{"compound": "TiSi", "space_group": "Cmcm, orthorhombic", "method": "DFT (r2SCAN)", "plasma energy [eV]": 3.1, "root mean square Fermi speed [×10⁶ m/s]": 0.42, "coupling weighted logarithmic mean phonon energy [meV]": 29, "coupling weighted root mean square phonon energy [meV]": 34, "lambda times mean square phonon energy [meV²]": 180, "phonon energy below which half of lambda lies [meV]": 29}
{"compound": "NaZr2AsTe2", "space_group": "R-3m", "method": "PBEsol + SOC", "plasma energy [eV]": 2.8, "root mean square Fermi speed [×10⁶ m/s]": 0.48, "states of both spins at Fermi level [per eV per atom]": 0.33, "electron phonon coupling lambda": 0.45, "transport electron phonon coupling": 0.61, "phonon energy below which half of the transport coupling lies [meV]": 10}
{"compound": "gamma-MoC", "space_group": "P-6m2", "method": "DFT (r2SCAN)", "plasma energy [eV]": 4.2, "root mean square Fermi speed [×10⁶ m/s]": 0.60, "coupling weighted logarithmic mean phonon energy [meV]": 46, "coupling weighted root mean square phonon energy [meV]": 56, "lambda times mean square phonon energy [meV²]": 580, "phonon energy below which half of lambda lies [meV]": 54}
{"compound": "C15 CaRh2", "method": "DFT (r2SCAN)", "plasma energy [eV]": 4.8, "root mean square Fermi speed [×10⁶ m/s]": 0.36, "coupling weighted logarithmic mean phonon energy [meV]": 11, "coupling weighted root mean square phonon energy [meV]": 12, "lambda times mean square phonon energy [meV²]": 260, "phonon energy below which half of lambda lies [meV]": 10}
{"compound": "CuAl", "space_group": "Pnma, orthorhombic", "method": "DFT (r2SCAN)", "plasma energy [eV]": 7.0, "root mean square Fermi speed [×10⁶ m/s]": 1.09, "states of both spins at Fermi level [per eV per atom]": 0.21, "electron phonon coupling lambda": 0.27, "transport electron phonon coupling": 0.27, "phonon energy below which half of the transport coupling lies [meV]": 15}
{"compound": "ThNi2B2C", "space_group": "I4/mmm", "method": "PBEsol + SOC", "plasma energy [eV]": 5.1, "root mean square Fermi speed [×10⁶ m/s]": 0.45, "coupling weighted logarithmic mean phonon energy [meV]": 22, "coupling weighted root mean square phonon energy [meV]": 36, "lambda times mean square phonon energy [meV²]": 820, "phonon energy below which half of lambda lies [meV]": 21}
{"compound": "Mg3Co2Ga7", "space_group": "C2/c, monoclinic", "method": "DFT (PBEsol)", "plasma energy [eV]": 3.2, "root mean square Fermi speed [×10⁶ m/s]": 0.41, "coupling weighted logarithmic mean phonon energy [meV]": 16, "coupling weighted root mean square phonon energy [meV]": 19, "lambda times mean square phonon energy [meV²]": 120, "phonon energy below which half of lambda lies [meV]": 16}
{"compound": "YNi6Ge4", "space_group": "P-6m2, hexagonal", "method": "DFT (r2SCAN)", "plasma energy [eV]": 3.1, "root mean square Fermi speed [×10⁶ m/s]": 0.29, "coupling weighted logarithmic mean phonon energy [meV]": 16, "coupling weighted root mean square phonon energy [meV]": 20, "lambda times mean square phonon energy [meV²]": 130, "phonon energy below which half of lambda lies [meV]": 18}
{"compound": "Fe8Ni", "space_group": "I4/mmm, tetragonal", "method": "DFT (PBEsol)", "plasma energy (carriers by spin, majority) [eV]": 4.8, "states at Fermi level (carriers by spin, majority) [per eV per atom]": 0.57, "electron phonon coupling lambda (carriers by spin, majority)": 0.25, "transport electron phonon coupling (carriers by spin, majority)": 0.26, "plasma energy (carriers by spin, minority) [eV]": 2.8, "states at Fermi level (carriers by spin, minority) [per eV per atom]": 0.58}
{"compound": "NdZn3", "space_group": "Pnma, orthorhombic", "method": "DFT (r2SCAN)", "plasma energy [eV]": 3.3, "root mean square Fermi speed [×10⁶ m/s]": 0.38, "states of both spins at Fermi level [per eV per atom]": 0.55, "electron phonon coupling lambda": 0.67, "transport electron phonon coupling": 0.69, "phonon energy below which half of the transport coupling lies [meV]": 10}
{"compound": "MgRhIr2", "space_group": "Imm2, orthorhombic", "method": "PBEsol + SOC", "plasma energy (a) [eV]": 6.6, "plasma energy (b) [eV]": 3.5, "plasma energy (c) [eV]": 4.9}
{"compound": "Sc4Bi3Te", "space_group": "Cmmm, orthorhombic", "method": "PBEsol + SOC", "plasma energy [eV]": 3.4, "root mean square Fermi speed [×10⁶ m/s]": 0.56, "states of both spins at Fermi level [per eV per atom]": 0.37, "electron phonon coupling lambda": 0.22, "transport electron phonon coupling": 0.27, "phonon energy below which half of the transport coupling lies [meV]": 20}
{"compound": "Ta4Nb4Ru", "space_group": "I4/mmm, tetragonal", "method": "PBEsol + SOC", "plasma energy [eV]": 5.6, "root mean square Fermi speed [×10⁶ m/s]": 0.46, "coupling weighted logarithmic mean phonon energy [meV]": 16, "coupling weighted root mean square phonon energy [meV]": 19, "lambda times mean square phonon energy [meV²]": 220, "phonon energy below which half of lambda lies [meV]": 18}
{"compound": "Ni2AuSn4", "space_group": "R-3m, rhombohedral", "method": "PBEsol + SOC", "plasma energy (a) [eV]": 6.3, "plasma energy (c) [eV]": 4.2}
{"compound": "LiN", "space_group": "Immm", "method": "DFT (r2SCAN)", "plasma energy [eV]": 3.8, "root mean square Fermi speed [×10⁶ m/s]": 0.53, "coupling weighted logarithmic mean phonon energy [meV]": 37, "coupling weighted root mean square phonon energy [meV]": 51, "lambda times mean square phonon energy [meV²]": 750, "phonon energy below which half of lambda lies [meV]": 35}
{"compound": "HfGe2", "space_group": "Cmcm", "method": "PBEsol + SOC", "plasma energy (a) [eV]": 3.9, "plasma energy (b) [eV]": 2.4, "plasma energy (c) [eV]": 3.8}
{"compound": "NdRuSi2", "space_group": "P21/m, monoclinic", "method": "DFT (r2SCAN)", "plasma energy [eV]": 3.7, "root mean square Fermi speed [×10⁶ m/s]": 0.48, "states of both spins at Fermi level [per eV per atom]": 0.42, "electron phonon coupling lambda": 0.48, "transport electron phonon coupling": 0.46, "phonon energy below which half of the transport coupling lies [meV]": 17}
{"compound": "CaPd2P2", "space_group": "I4/mmm, tetragonal", "method": "DFT (r2SCAN)", "plasma energy [eV]": 5.1, "root mean square Fermi speed [×10⁶ m/s]": 0.69, "coupling weighted logarithmic mean phonon energy [meV]": 15, "coupling weighted root mean square phonon energy [meV]": 20, "lambda times mean square phonon energy [meV²]": 200, "phonon energy below which half of lambda lies [meV]": 12}
{"compound": "VWMo6", "space_group": "P4/mmm, tetragonal", "method": "PBEsol + SOC", "plasma energy [eV]": 6.7, "root mean square Fermi speed [×10⁶ m/s]": 0.71, "states of both spins at Fermi level [per eV per atom]": 0.51, "electron phonon coupling lambda": 0.31, "transport electron phonon coupling": 0.31, "phonon energy below which half of the transport coupling lies [meV]": 26}
{"compound": "Nb2CTeSe", "space_group": "P3m1, trigonal", "method": "DFT (r2SCAN)", "plasma energy [eV]": 1.9, "root mean square Fermi speed [×10⁶ m/s]": 0.37, "states of both spins at Fermi level [per eV per atom]": 0.19, "electron phonon coupling lambda": 0.31, "transport electron phonon coupling": 0.32, "phonon energy below which half of the transport coupling lies [meV]": 18}
{"compound": "Mg4IrCu", "space_group": "I422", "method": "DFT (r2SCAN)", "plasma energy (a) [eV]": 2.6, "plasma energy (c) [eV]": 2.7}
{"compound": "Ti4N5", "space_group": "I4/m, tetragonal", "method": "DFT (r2SCAN)", "plasma energy [eV]": 3.6, "root mean square Fermi speed [×10⁶ m/s]": 0.47, "coupling weighted logarithmic mean phonon energy [meV]": 21, "coupling weighted root mean square phonon energy [meV]": 34, "lambda times mean square phonon energy [meV²]": 1200, "phonon energy below which half of lambda lies [meV]": 17}
{"compound": "LaRhSn", "space_group": "P-62m, hexagonal", "method": "PBEsol + SOC", "plasma energy [eV]": 2.6, "root mean square Fermi speed [×10⁶ m/s]": 0.25, "states of both spins at Fermi level [per eV per atom]": 0.91, "electron phonon coupling lambda": 0.71, "transport electron phonon coupling": 0.66, "phonon energy below which half of the transport coupling lies [meV]": 12, "measured": "electron–phonon coupling constant = 0.57 (single crystal, by McMillan's formula, McMillan formula with mu* = 0.15)"}
{"compound": "LaRhIn5", "space_group": "P4/mmm, tetragonal", "method": "DFT (r2SCAN)", "plasma energy [eV]": 4.7, "root mean square Fermi speed [×10⁶ m/s]": 0.81, "states of both spins at Fermi level [per eV per atom]": 0.32, "electron phonon coupling lambda": 0.26, "transport electron phonon coupling": 0.27, "phonon energy below which half of the transport coupling lies [meV]": 12}
{"compound": "Mg3Ni2Al", "space_group": "Fd-3m, cubic", "method": "DFT (r2SCAN)", "plasma energy [eV]": 4.5, "root mean square Fermi speed [×10⁶ m/s]": 0.56, "coupling weighted logarithmic mean phonon energy [meV]": 22, "coupling weighted root mean square phonon energy [meV]": 26, "lambda times mean square phonon energy [meV²]": 110, "phonon energy below which half of lambda lies [meV]": 22}
{"compound": "Cu3Ag", "space_group": "Pmma, orthorhombic", "method": "DFT (r2SCAN)", "plasma energy [eV]": 8.7, "root mean square Fermi speed [×10⁶ m/s]": 1.16, "states of both spins at Fermi level [per eV per atom]": 0.28, "electron phonon coupling lambda": 0.15, "transport electron phonon coupling": 0.15, "phonon energy below which half of the transport coupling lies [meV]": 15}
{"compound": "ScMg2Rh3", "space_group": "P-3m1, trigonal", "method": "DFT (r2SCAN)", "plasma energy (a) [eV]": 6.1, "plasma energy (c) [eV]": 5.9}
{"compound": "Ti2GeSi3", "space_group": "Pmmn", "method": "DFT (r2SCAN)", "plasma energy [eV]": 3.0, "root mean square Fermi speed [×10⁶ m/s]": 0.47, "coupling weighted logarithmic mean phonon energy [meV]": 30, "coupling weighted root mean square phonon energy [meV]": 34, "lambda times mean square phonon energy [meV²]": 200, "phonon energy below which half of lambda lies [meV]": 35}
{"compound": "EuPdTl2", "space_group": "Cmcm, orthorhombic", "method": "DFT (PBEsol)", "plasma energy (carriers by spin, majority) [eV]": 2.5, "states at Fermi level (carriers by spin, majority) [per eV per atom]": 0.43, "electron phonon coupling lambda (carriers by spin, majority)": 0.28, "transport electron phonon coupling (carriers by spin, majority)": 0.31, "plasma energy (carriers by spin, minority) [eV]": 3.2, "states at Fermi level (carriers by spin, minority) [per eV per atom]": 0.22}
{"compound": "Zr5Ni4Al", "space_group": "P4/m, tetragonal", "method": "DFT (r2SCAN)", "plasma energy [eV]": 2.7, "root mean square Fermi speed [×10⁶ m/s]": 0.28, "states of both spins at Fermi level [per eV per atom]": 0.62, "electron phonon coupling lambda": 0.49, "transport electron phonon coupling": 0.49, "phonon energy below which half of the transport coupling lies [meV]": 14}
{"compound": "Y8C3O", "space_group": "R-3m, rhombohedral", "method": "DFT (r2SCAN)", "plasma energy [eV]": 2.7, "root mean square Fermi speed [×10⁶ m/s]": 0.35, "states of both spins at Fermi level [per eV per atom]": 0.51, "electron phonon coupling lambda": 0.28, "transport electron phonon coupling": 0.32, "phonon energy below which half of the transport coupling lies [meV]": 20}
{"compound": "Mg2Tl", "space_group": "P-62m, hexagonal", "method": "DFT (r2SCAN)", "plasma energy [eV]": 5.2, "root mean square Fermi speed [×10⁶ m/s]": 0.84, "states of both spins at Fermi level [per eV per atom]": 0.34, "electron phonon coupling lambda": 0.53, "transport electron phonon coupling": 0.53, "phonon energy below which half of the transport coupling lies [meV]": 6.7}